1. alpha-SnSe in Pnma, -2.4% biaxial strain in the (100) plane: GLLB-SC (remark: doubtful: the k-points may have missed a band edge, or a crossing of bands) calculated band-gap energy 0.55 eV [measured: unstrained SnSe (orthorhombic GeS type, Pnma): band gap = 0.9 eV]
2. TaNbC2 in R-3m, -1.5% uniaxial strain along [1-100]: r2SCAN calculated band-gap energy 0.00 eV
3. InGaAl4N6 in P3m1, +1.5% biaxial strain in the (0001) plane: HSE06@PBE calculated band-gap energy 2.69 eV
4. GeSi5N8 in Pm, -3% biaxial strain in the (010) plane: GFN1-xTB (tight binding) calculated band-gap energy 4.48 eV
5. wurtzite ZnS in P6$_3$mc, input structure: wurtzite (B4): PBE+D3(BJ) calculated band-gap energy 2.45 eV [measured: band gap = 3.91 eV (2H, 2 K, gap at Gamma)]
6. Al2NP in P-6m2: B3PW91 calculated band-gap energy 1.74 eV
7. GaN in Fm$\bar{3}$m, cell parameters taken from AlN: HSE06 calculated band-gap energy 2.97 eV [measured: unstrained GaN (P63mc): band gap = 3.45 eV (298 K, direct)]
8. SnTeO$_4$ in Cmmm, pressurized to 15 GPa: PBE+D3(BJ) calculated band-gap energy 0.49 eV
9. fluorite-type MgF$_2$: PW91 calculated band-gap energy 6.26 eV [measured: MgF2 (P42/mnm): band gap = 12.4 eV (reflectance)]
10. InGa$_3$Al$_2$N$_6$ in Cm, (001) biaxial strain, ε$_∥$ = +1.5%, ε$_⊥$ = 0: HSE06@PBE calculated band-gap energy 2.66 eV
11. ordered In$_{0.5}$Al$_{0.5}$P in P$\bar{4}$m2, (001) biaxial strain, ε$_∥$ = +2%, ε$_⊥$ = 0: GW (G0W0 from PBE) calculated band-gap energy 1.99 eV [measured: In0.5Al0.5P (zincblende random alloy, F-43m): smallest direct gap = 2.6 eV (film, low-temperature optical absorption)]
12. In6P3As2Sb in P-4m2, at 4 GPa: PW91 calculated band-gap energy 0.17 eV
13. ZrMoGeSi$_3$ in Amm2, cell parameters taken from WMoGeSi$_3$: WC calculated band-gap energy 0.00 eV
14. LaNiPS in P4/nmm: PBEsol calculated band-gap energy 0.00 eV
15. C in R$\bar{3}$m, +1% uniaxial deformation along [11$\bar{2}$0], cell otherwise fixed: LDA calculated band-gap energy 0.00 eV [measured: unstrained C (diamond, Fd-3m): band gap = 5.5 eV (298 K)]
16. defect chalcopyrite HgAl$_2$S$_4$: HSE06@PBE calculated band-gap energy 3.13 eV
17. TaCl2Br2 in Cm, at 3 GPa: HSE06 calculated band-gap energy 1.85 eV
18. FePSe$_3$ in R$\bar{3}$, pressurized to 3 GPa: r2SCAN+rVV10 (remark: doubtful) calculated band-gap energy 0.00 eV [measured: FePSe3 (rhombohedral, R-3) at ambient pressure: optical gap = 1.3 eV]
19. Mg$_4$AgBi$_2$Sb$_3$ in Pm: HSE06+D3(BJ) calculated band-gap energy 0.00 eV
20. AlGaPAs in P$\bar{4}$m2: PBE0@PBE calculated band-gap energy 2.45 eV
21. WHfS$_4$ in R3m: PBE+D3(BJ) calculated band-gap energy 0.00 eV
22. Pd$_2$Ge in Pnma, cell parameters taken from Ni$_2$Ge: SCAN calculated band-gap energy 0.00 eV
23. ordered Ge$_{0.5}$Si$_{0.5}$C in P$\bar{6}$m2, +1.5% isotropic strain within the (0001) plane: PBE0@PBE calculated band-gap energy 2.61 eV
24. ordered SnS$_{1.75}$Te$_{0.25}$ in P3m1: r2SCAN+D3(BJ) calculated band-gap energy 0.00 eV